crystal & space group & system & functional & remark & volume [Å³ per atom] & experimental value \\
\hline
PtAl$_4$ & R-3m & - & EAM (force field) & doubtful: it relaxed to a cell whose proportions differ from the given one's by over 8% & 15.8 & - \\
Ba$_2$ZrGeO$_6$ & Fm-3m & - & PET-OMAD-S (machine-learned potential) & - & 13.1 & - \\
silica & I-42d & +3% uniaxial strain parallel to [110] & r2SCAN+D3(BJ) & - & 14.9 & unstrained SiO2 (P3221): volume 12.58 Å³/atom (298 K, diffraction) \\
γ′-TiCo$_3$ & - & +1.5% equibiaxial strain in (001) & MEAM (force field) & - & 11.9 & unstrained TiCo3 (Pm-3m): volume 11.38 Å³/atom (diffraction) \\
wolframite-type nickel tungstate & - & -2% equibiaxial strain in (001) & DFT (PBEsol) & not the ground state & 10.1 & unstrained NiWO4 (P2/c): volume 10.65 Å³/atom (diffraction) \\
Pt$_2$AuHg$_3$ & P4/mmm & under 3 GPa pressure & r2SCAN+SOC & - & 17.7 & - \\
Ni$_2$CuSn & I4/mmm & +1% equibiaxial strain in (001) & PET-MAD-S 1.6 (machine-learned potential) & - & 12.9 & unstrained Ni2CuSn (Fm-3m): volume 13.05 Å³/atom (diffraction) \\
α-cadmium sulfate & Pmn2$_1$ & under 8 GPa pressure & PET-OMAD-S (machine-learned potential) & - & 11.2 & CdSO4 (Pmn21) at ambient pressure: volume 12.12 Å³/atom (diffraction) \\
ZrAlSe & P4/nmm & - & HSE06 hybrid DFT & - & 19.6 & - \\
ordered Ga$_{0.2}$In$_{0.8}$N & Imm2 & - & DFT (PBEsol) & - & 14.6 & - \\
ZnScSe$_2$ & R-3m & - & DFT (PBEsol) & - & 19.7 & - \\
HfTi$_3$Si$_2$C$_6$ & P3m1 & +1.5% equibiaxial strain in (0001) & r2SCAN-L & - & 12.9 & - \\
SrCd2Ga2 & I4/mmm & - & r2SCAN meta-GGA & - & 23.4 & - \\
Zn6S2Te3Se & P1 & - & r2SCAN meta-GGA & - & 24.3 & - \\
SrPdP & I4$_1$md & -0.5% uniaxial strain parallel to [100] & HSE12 & - & 21.5 & - \\
Ga$_2$NSb & Pmc2$_1$ & -2.4% uniaxial strain parallel to [100] & r2SCAN meta-GGA & - & 18.6 & - \\